crystal; symmetry; system; functional; volume [Å³/atom]; observed
MoTa3S5Se3; Cm; -; PBE+D3(BJ); 19.4; -
Ga3PAs2; P3m1; -; RPBE; 23.7; -
intermetallic Mo2Co; Fm-3m; at 16 GPa; EAM (force field); 15.6; -
intermetallic TaAl5; R-3c; +1.5% uniaxial strain along [0001]; LDA; 15.8; -
ordered Sn0.5Ge0.5Si2N4; Pm; -; PET-OMAD-S (machine-learned potential); 11.7; -
IrCoNi2Si8 (iridium cobalt nickel silicide); R3m; at 6 GPa; GFN1-xTB (tight binding); 14.3; -
hexagonal BaZrSe3; P63/mmc; -; PBE; 29.1; -
tetragonal TiBaO3; -; -0.5% biaxial strain in the (100) plane; r²SCAN+SOC; 12.9; unstrained TiBaO3 (P4mm): volume 12.85 Å³/atom (diffraction)
HfSiO4; Pmc2_1; -; PBE; 17.5; HfSiO4 (I41/amd): volume 10.73 Å³/atom (diffraction)
WMoSeTe3; Pm; -; PBE+D3(BJ); 23.3; -
intermetallic MgLaHg2; Fm-3m; -; PET-OMat-S (machine-learned potential); 25.7; -
PbSnCl4 (lead tin chloride); R-3m; -; PBE; 28.8; -